We ran DFT-HSE06 on Al2B3As3Sb2 (#5) and found that its electronic DOS in a window of about ±0.4 eV centered on the Fermi energy is 0.030 states/eV per atom.
We ran DFT-r2SCAN on WAlO4 (#14) and found that its electronic DOS in a window of about ±0.4 eV centered on the Fermi energy is 0.450 states/eV per atom.
We ran DFT-HSE06 on gallium incorporated on the zinc sublattice (Ga_Zn) in Zr5ZnSn3 (#193) (substitution level 1/4) and found that its electronic DOS in a window of about ±0.4 eV centered on the Fermi energy is 0.543 states/eV per atom.
When Li substituting for Mg (next to 6 Ga and 6 Mg) in Mg2Ga (P-62m) (1 in 24) is calculated with WC, the electronic DOS in a window of about ±0.4 eV centered on the Fermi energy is 0.380 states/eV per atom.
When MgZnLa2Sn2 (#71) is calculated with DFT (LDA), the electronic DOS in a window of about ±0.4 eV centered on the Fermi energy is 0.545 states/eV per atom and the MgLaSn–ZnLaSn mixing energy (I4/mmm endmembers as reference) is -0.668 meV/atom.
When chlorine incorporated on the nitrogen sublattice (Cl_N) (site 8 of 8) in Ta2W5MoN8 (#1) (substitution level 1/16) is calculated with HSEsol (remark: doubtful: the cells may differ in a second way, such as a distortion that only some of them made, so their differences needn't come from the stated change), the electronic DOS in a window of about ±0.4 eV centered on the Fermi energy is 0.261 states/eV per atom.
We ran DFT (LDA) on Co2FeAl (Fm-3m) and found that its electronic DOS in a window of about ±0.4 eV centered on the Fermi energy is 0.552 states/eV per atom, its spin polarisation in the vicinity of the Fermi level is -19.75 % and its maximum local spin moment is 2.681 Bohr magnetons. When CoFe0.5Al0.5 (Pm-3m) is measured, the ordered moment is 2.68 μB (film, 10 nm, for Fe, 300 K, XMCD sum rules).
When BaLaPd2P2 (C2/m) is calculated with vdW-DF-C09, the electronic DOS in a window of about ±0.4 eV centered on the Fermi energy is 0.328 states/eV per atom.